Simulation summary

YNiAl3 [Pnma] by DFT (r2SCAN) => K0 101 GPa
Hf₃Ba₄O₁₀ [I4/mmm, no. 139] by DFT (r2SCAN) => K0 143 GPa
BiCu₄P₁₀ [R3m, no. 160] by DFT (r2SCAN) => K0 87 GPa
Mg4VO5 [C2/m] by r²SCAN+U+rVV10 => K0 174 GPa
RbFe2P2 [I4/mmm] by DFT (r2SCAN) => K0 41 GPa
V4Mo3Al [Im-3m] by DFT (r2SCAN) => K0 219 GPa
CuLi₃O₃ [P4₂/mnm, no. 136] by r²SCAN+U => K0 86 GPa
FeIr [P-6m2] by DFT (r2SCAN) => K0 251 GPa
δ-WC by DFT-PBEsol => K0 410 GPa; vs experiment: bulk modulus = 397 GPa (powder, synchrotron XRD in a diamond anvil cell)
Y12Al3O5 [Ia-3d] by DFT (r2SCAN) => K0 72 GPa
Mn₅Ge₃ [P6₃/mcm, no. 193] by r²SCAN+rVV10 => K0 115 GPa
SnZr₃C [Pm-3m, no. 221] by r²SCAN+rVV10 => K0 143 GPa
Co₃Lu [Pm-3m, no. 221] by DFT (r2SCAN) => K0 123 GPa
PdBa₄ [P2/m, no. 10] by DFT (r2SCAN) => K0 10 GPa
RbB₃O₅ [P2₁2₁2₁, no. 19] by DFT (r2SCAN) => K0 28 GPa
Sn₃Ba₂S₈ [C2/m, no. 12] by DFT (r2SCAN) => K0 48 GPa